Calculated properties

SevenNet-0 (machine-learned potential) run on ZnTa2Se6 in P42/mnm, tetragonal finished: mean atomic volume = 24 Å³ per atom
r2SCAN run on Ba3Ti2O7 in Fmm2, orthorhombic finished: softest optical mode frequency at q = 0 (negative if unstable) = 79.03 1/cm, average ε∞ = 4.876, polarization-averaged long-wavelength refractive index = 2.208
r2SCAN run on TiVGe2Si2 in F222, orthorhombic finished: mean atomic volume = 14 Å³ per atom
PBEsol run on In3AlN4 in R-3m (remark: without LO-TO splitting) finished: highest Γ-point phonon frequency = 607 1/cm
PET-OMat-S (machine-learned potential) run on Ir2CuGa in Fm-3m finished: formation energy from the elements = -0.1 eV/atom
MACE-MPA-0 (machine-learned potential) run on scandium orthoaluminate in P21/m, monoclinic, +3% equibiaxial strain in (100) finished: strain energy per atom = 16.18 meV/atom, mean biaxial stress (tension positive) = 6.968 GPa
PBEsol run on beta-divanadium hydride in C2/m, monoclinic finished: mean atomic volume = 9 Å³ per atom
HSE06 run on CdSnSSe in P-6m2, hexagonal finished: formation energy from the elements = -0.4 eV/atom
PBEsol+D3(BJ) run on Al2SnI6 in R3, rhombohedral finished: bulk modulus B = 21 GPa
RPA@r2SCAN run on MgZnO2 in P3m1, trigonal finished: formation energy from the elements = -2.3 eV/atom
LDA run on Sr2GaSbO6 in I4/m, tetragonal finished: theoretical energy gap = 1.5 eV [measured: band gap 3.52 eV (powder, 295 K, diffuse reflectance)]
r2SCAN run on Be2SnGeBi2As2 in C2, monoclinic (remark: without LO-TO splitting) finished: highest Γ-point phonon frequency = 482 1/cm
r2SCAN run on Y3AgAu2Cu3In3 in Imm2 finished: mean atomic volume = 20 Å³ per atom
PET-MAD-S 1.6 (machine-learned potential) run on MgAgInSn in P3m1, trigonal finished: elastic stiffness constant C44 = 18.05 GPa, Poisson's ratio (Hill) = 0.330, polycrystalline longitudinal sound velocity = 3.409 km s⁻¹, transverse sound velocity vt of the polycrystalline aggregate = 1.717 km s⁻¹, Debye temperature from elastic wave velocities = 197.4 K
PBEsol run on InGaAl4N3P3 in Cm, monoclinic finished: polycrystalline longitudinal sound velocity = 7.213 km s⁻¹, transverse sound velocity vt of the polycrystalline aggregate = 3.937 km s⁻¹, Debye temperature from elastic wave velocities = 521.6 K
HSE06 run on Y2IrIn in P4/mmm, tetragonal (remark: doubtful: it includes the strain energy of another functional's geometry) finished: formation energy from the elements = -0.8 eV/atom